Simulation summary

When Sr2GaNbO6 (space group P4/mmm, #123) is calculated with MACE-MPA-0 (machine-learned potential), the stiffness matrix element C44 is 79.41 GPa.
When FeCoPd2 (space group I-4m2, #119) is calculated with EAM (force field), the stiffness matrix element C44 is 84.92 GPa and the Poisson's ratio (Voigt–Reuss–Hill average) is 0.370.
As measured, Mo (Im-3m) has a C44 of 110 GPa (bcc), a Poisson's ratio of 0.293 (bcc, 298 K), a longitudinal speed of sound of 6.25 km/s (polycrystal, 295 K), a transverse speed of sound of 3350 m/s, or 3.35 km/s (bcc) and a Debye temperature of 459 K. We ran rSCAN on Mo (space group Im-3m, #229) and found that its stiffness matrix element C44 is 104.7 GPa, its Poisson's ratio (Voigt–Reuss–Hill average) is 0.302, its longitudinal sound velocity v_l (polycrystalline) is 6.591 km/s, its isotropic aggregate V_S is 3.511 km/s and its Θ_D (elastic) is 467.2 K.
We ran GGA-PBE on PbSiGe2 (space group P-4m2) and found that its stiffness matrix element C44 is 36.60 GPa.
We ran PET-OMat-S (machine-learned potential) on Fe2CoAl (space group P4/mmm, #123) and found that its stiffness matrix element C44 is 96.82 GPa and its Poisson's ratio (Voigt–Reuss–Hill average) is 0.384.
We ran MACE-MPA-0 (machine-learned potential) on Li2NbBiO6 (space group R3, #146) and found that its stiffness matrix element C44 is 17.88 GPa, its Poisson's ratio (Voigt–Reuss–Hill average) is 0.328, its longitudinal sound velocity v_l (polycrystalline) is 4.554 km/s, its isotropic aggregate V_S is 2.307 km/s and its Θ_D (elastic) is 332.2 K.
We ran Stillinger-Weber (force field) on CdHgZnSe3 (space group P3m1, #156) and found that its stiffness matrix element C44 is 21.20 GPa, its Poisson's ratio (Voigt–Reuss–Hill average) is 0.306, its longitudinal sound velocity v_l (polycrystalline) is 3.738 km/s, its isotropic aggregate V_S is 1.975 km/s and its Θ_D (elastic) is 221.8 K.
As measured, Au (Fm-3m) has a C44 of 41.5 GPa (fcc, single crystal, 298 K, adiabatic), a Poisson's ratio of 0.42 (fcc, as drawn), a longitudinal speed of sound of 3.24 km/s (polycrystal, 295 K), a transverse speed of sound of 1200 m/s (293 K, hard drawn) and a Debye temperature of 164 K (calorimetric, low temperature). We ran LDA on Au (space group Fm-3m, #225) and found that its stiffness matrix element C44 is 38.25 GPa, its Poisson's ratio (Voigt–Reuss–Hill average) is 0.438, its longitudinal sound velocity v_l (polycrystalline) is 3.417 km/s, its isotropic aggregate V_S is 1.137 km/s and its Θ_D (elastic) is 151.2 K.
We ran GGA-PBEsol on Ga3NP2 (space group P3m1, #156) and found that its stiffness matrix element C44 is 50.07 GPa, its Poisson's ratio (Voigt–Reuss–Hill average) is 0.275, its empirical Vickers hardness estimate is 7.917 GPa, its longitudinal sound velocity v_l (polycrystalline) is 6.046 km/s, its isotropic aggregate V_S is 3.370 km/s and its Θ_D (elastic) is 433.7 K.
We ran MACE-MPA-0+D3(BJ) (machine-learned potential) on Ag2TaNbO6 (space group R-3, #148) and found that its stiffness matrix element C44 is 63.54 GPa, its Poisson's ratio (Voigt–Reuss–Hill average) is 0.330, its longitudinal sound velocity v_l (polycrystalline) is 5.870 km/s, its isotropic aggregate V_S is 2.954 km/s and its Θ_D (elastic) is 427.1 K.
We ran PET-OMAD-S (machine-learned potential) on Mg2HgSeTe2 (space group I-4m2, #119) (on the lattice of Cd2HgSeTe2) and found that its stiffness matrix element C44 is 15.69 GPa, its Poisson's ratio (Voigt–Reuss–Hill average) is 0.354, its longitudinal sound velocity v_l (polycrystalline) is 3.138 km/s, its isotropic aggregate V_S is 1.490 km/s and its Θ_D (elastic) is 156.8 K.
We ran MACE-MPA-0 (machine-learned potential) on Hf2NbO6 (space group P-3m1, #164) and found that its stiffness matrix element C44 is 166.7 GPa, its Poisson's ratio (Voigt–Reuss–Hill average) is 0.334, its longitudinal sound velocity v_l (polycrystalline) is 6.602 km/s, its isotropic aggregate V_S is 3.293 km/s and its Θ_D (elastic) is 497.7 K.
We ran MACE-MPA-0 (machine-learned potential) on Li2SrMgAsPO8 (space group P3) and found that its stiffness matrix element C44 is 48.51 GPa, its Poisson's ratio (Voigt–Reuss–Hill average) is 0.275, its longitudinal sound velocity v_l (polycrystalline) is 6.341 km/s, its isotropic aggregate V_S is 3.535 km/s and its Θ_D (elastic) is 517.6 K.
Measurements on HfN (Fm-3m) find a C44 of 150 GPa (295 K, neutron scattering), a Poisson's ratio of 0.25 (cubic) and a Debye temperature of 291 K (NaCl type, 298 K, diffraction, X-ray Debye-Waller factors). When delta-HfN is calculated with AM05, the stiffness matrix element C44 is 127.0 GPa, the Poisson's ratio (Voigt–Reuss–Hill average) is 0.253, the longitudinal sound velocity v_l (polycrystalline) is 6.088 km/s, the isotropic aggregate V_S is 3.503 km/s and the Θ_D (elastic) is 516.5 K.
We ran SevenNet-l3i5 (machine-learned potential) on ScY2AlO6 (space group R3, #146) and found that its stiffness matrix element C44 is 69.96 GPa, its Poisson's ratio (Voigt–Reuss–Hill average) is 0.309, its longitudinal sound velocity v_l (polycrystalline) is 7.330 km/s, its isotropic aggregate V_S is 3.857 km/s and its Θ_D (elastic) is 553.9 K.
When Co2NiIn (space group I4/mmm, #139) is calculated with PET-OMat-S (machine-learned potential), the stiffness matrix element C44 is 66.39 GPa, the Poisson's ratio (Voigt–Reuss–Hill average) is 0.361, the longitudinal sound velocity v_l (polycrystalline) is 4.782 km/s, the isotropic aggregate V_S is 2.228 km/s and the Θ_D (elastic) is 316.7 K.
We ran PET-OMAD-S+D3(BJ) (machine-learned potential) on HfSSe (space group P3m1, #156) and found that its stiffness matrix element C44 is 21.49 GPa.
In experiments on unstrained MnH2O2 (trigonal, P-3m1), the ordered moment is 4.9 μB (for Mn, 4.2 K). When MnH2O2 (space group P-3m1) (on the lattice of MgH2O2) is calculated with r2SCAN+rVV10, the stiffness matrix element C44 is 39.59 GPa, the highest spin magnetic moment among all atomic sites is 4.535 μB and the Poisson's ratio (Voigt–Reuss–Hill average) is 0.322.
We ran GFN1-xTB (tight binding) on Ga6AsN5 (space group P31m) and found that its stiffness matrix element C44 is 37.81 GPa.
We ran SevenNet-0 (machine-learned potential) on MgAl2ZrO6 (space group P4/mmm, #123) and found that its stiffness matrix element C44 is 86.89 GPa, its Poisson's ratio (Voigt–Reuss–Hill average) is 0.281, its longitudinal sound velocity v_l (polycrystalline) is 8.776 km/s, its isotropic aggregate V_S is 4.842 km/s and its Θ_D (elastic) is 750.7 K.
When In2GaSb3 (space group I-4m2, #119) is calculated with PBE+D3(BJ) (remark: doubtful), the stiffness matrix element C44 is 27.33 GPa, the Poisson's ratio (Voigt–Reuss–Hill average) is 0.293, the empirical Vickers hardness estimate is 3.149 GPa, the longitudinal sound velocity v_l (polycrystalline) is 3.591 km/s, the isotropic aggregate V_S is 1.942 km/s and the Θ_D (elastic) is 200.6 K.
We ran PET-OMat-S (machine-learned potential) on Li2MnCoP2 (space group P-4m2, #115) and found that its stiffness matrix element C44 is 35.69 GPa.
We ran SevenNet-0 (machine-learned potential) on Sn2HfZrO6 (space group R3m, #160) and found that its stiffness matrix element C44 is 28.21 GPa, its Poisson's ratio (Voigt–Reuss–Hill average) is 0.322, its longitudinal sound velocity v_l (polycrystalline) is 4.659 km/s, its isotropic aggregate V_S is 2.388 km/s and its Θ_D (elastic) is 323.2 K.
When Zr2PtNiSn2 (space group R3m, #160) is calculated with MACE-MPA-0 (machine-learned potential), the stiffness matrix element C44 is 58.53 GPa.
We ran PET-MAD-S 1.6 (machine-learned potential) on PbZnSSe (space group P3m1, #156) and found that its stiffness matrix element C44 is 2.69 GPa and its Poisson's ratio (Voigt–Reuss–Hill average) is 0.292.
When Fe2CoNi2 (space group I4mm) is calculated with MACE-MPA-0 (machine-learned potential), the stiffness matrix element C44 is 119.4 GPa.
When CuAu-ordered Ga2AsSb is calculated with PET-OMat-S (machine-learned potential), the stiffness matrix element C44 is 42.03 GPa, the Poisson's ratio (Voigt–Reuss–Hill average) is 0.236, the empirical Vickers hardness estimate is 4.958 GPa, the longitudinal sound velocity v_l (polycrystalline) is 4.279 km/s, the isotropic aggregate V_S is 2.514 km/s and the Θ_D (elastic) is 277.0 K.
We ran PET-MAD-S 1.6 (machine-learned potential) on GaBP2 (space group R3m, #160) and found that its stiffness matrix element C44 is 75.56 GPa, its Poisson's ratio (Voigt–Reuss–Hill average) is 0.207, its empirical Vickers hardness estimate is 12.27 GPa, its longitudinal sound velocity v_l (polycrystalline) is 7.644 km/s, its isotropic aggregate V_S is 4.646 km/s and its Θ_D (elastic) is 610.1 K.
We ran PET-OMAD-S (machine-learned potential) on Al5P3As2 (space group R3m) and found that its stiffness matrix element C44 is 34.56 GPa, its Poisson's ratio (Voigt–Reuss–Hill average) is 0.281, its empirical Vickers hardness estimate is 5.960 GPa, its longitudinal sound velocity v_l (polycrystalline) is 6.650 km/s, its isotropic aggregate V_S is 3.670 km/s and its Θ_D (elastic) is 438.5 K.
We ran PET-MAD-S 1.6 (machine-learned potential) on hexagonal diamond Sn (space group P6_3/mmc, #194) and found that its stiffness matrix element C44 is 16.55 GPa.
When Sr2RuZrO6 (space group P4/mmm, #123) is calculated with MACE-MPA-0 (machine-learned potential), the stiffness matrix element C44 is 60.93 GPa, the Poisson's ratio (Voigt–Reuss–Hill average) is 0.295, the longitudinal sound velocity v_l (polycrystalline) is 6.756 km/s, the isotropic aggregate V_S is 3.643 km/s and the Θ_D (elastic) is 504.9 K.
We ran SevenNet-0 (machine-learned potential) on CrMoO6 (space group P4/mmm, #123) and found that its stiffness matrix element C44 is 45.54 GPa.